First-principles data

cubic IrFe [Pm-3m] was studied in DFT (r2SCAN), where its net magnetization equals 0.00 Bohr magnetons per atom. Within r2SCAN+rVV10, monoclinic Mo2Mn2NaO10H3 [C2/m] is found to have an E_form of -1.91 eV atom⁻¹. tetragonal Pd4Nb5P4 [I4/m] was studied in DFT (PBE), where its E_form equals -0.78 eV atom⁻¹. Within PBEsol with Hubbard-I f levels, SmTlPb2 [Cmcm] is found to have a calculated Eg in the Hubbard-I limit (zero or 4f-level-limited) of 0.0 eV. monoclinic SbAs3Se6 [P21] was studied in DFT (r2SCAN), where its ρ_calc equals 4.57 g/cc, its signed distance to the hull of all other phases (positive above) equals 12 meV atom⁻¹ and its cohesion energy equals 2.80 eV atom⁻¹. KB2O3F [P3] was studied in DFT (r2SCAN), where its bulk modulus B0 equals 56 GPa. Within DFT (r2SCAN), ReNiB [Pnma] (no spin) is found to have an average volume per atom of 9.9 Å³/atom. Within r2SCAN+U, tetragonal CoLaKO3 [P4/mmm] is found to have an average volume per atom of 14.7 Å³/atom. Within DFT (r2SCAN), hexagonal KPF6 (potassium hexafluorophosphate) [P63/m] is found to have an average volume per atom of 13.9 Å³/atom. Measurements on KPF6 (Pa-3) find a volume of 14.32 Å³/atom (diffraction). Within DFT (r2SCAN), hexagonal NbNiS2 [P63mc] (remark: the magnetic order is undecided) is found to have a net magnetization of 0.09 Bohr magnetons per atom. Within r2SCAN+rVV10, monoclinic TaAuCs2S4 [C2] is found to have a ρ_calc of 5.17 g/cc and a cohesion energy of 4.45 eV atom⁻¹. Within DFT (r2SCAN), rhombohedral AlCuCs2F6 [R-3m] is found to have a calculated band-gap energy of 2.17 eV.